Computed values

ordered Hf0.5Ti0.5S0.25Se1.75 (space group P3m1, No. 156), -1% biaxial strain in the (0001) plane by HSE06+D3(BJ) -> average volume per atom 21.4 Å³ per atom
NbPt3 (space group Pm-3m) by MACE-MPA-0 (machine-learned potential) -> average volume per atom 16.0 Å³ per atom; vs experiment: NbPt3 (P21/m): volume 15.35 Å³/atom (diffraction)
Cs1 Nd1 S2 (space group P63/mmc, No. 194), -1.5% biaxial strain in the (0001) plane by PBEsol+U -> average volume per atom 29.3 Å³ per atom
Ir1 Sr1 Zn2 (space group R3m, No. 160) by LDA -> average volume per atom 20.9 Å³ per atom
Sb1 Sc2 Sn1 (space group R-3m, No. 166) by HSE06 -> average volume per atom 25.3 Å³ per atom
AlAs (space group P42/mnm) by PBEsol -> average volume per atom 24.0 Å³ per atom; vs experiment: AlAs (F-43m): volume 22.67 Å³/atom (diffraction)
Ga1 Sc1 Ta1 (space group P4/nmm, No. 129) by r²SCAN -> average volume per atom 19.4 Å³ per atom
Ge3 Hf1 N8 Si2 (space group C2/m, No. 12) by r²SCAN -> average volume per atom 10.0 Å³ per atom